Calculated properties

Hf3Zr2CrN6 [P2/m], under uniaxial strain of +1% in the [100] direction
functional: PET-OMat-S (machine-learned potential)
average volume per atom: 11 Å³/atom

body-centered cubic Ag, under 10 GPa
functional: r2SCAN-L
average volume per atom: 16 Å³/atom
lab value: Ag (Fm-3m) at ambient pressure: volume 17.05 Å³/atom (293 K, diffraction)

C14H4S12 [P2_1]
functional: HSE06+D3
average volume per atom: 17 Å³/atom
lab value: volume 16.21 Å³/atom (210 K, diffraction)

Ba2ZnF6 [I4/mmm]
functional: HSE06
enthalpy of formation: -3.5 eV per atom

V6WPd [Cmmm]
functional: PBEsol
average volume per atom: 13 Å³/atom

CdHg3BeSe5 [Imm2]
functional: PBEsol
average volume per atom: 26 Å³/atom

Co6PtNi2 [P-3m1]
functional: PBEsol
enthalpy of formation: 0.0 eV per atom

CsCu2Br3 [Cmcm]
functional: HSE03
calculated minimum vertical band gap: 3.201 eV
lab value: optical gap 3.89 eV (powder, photoluminescence excitation peak at room temperature)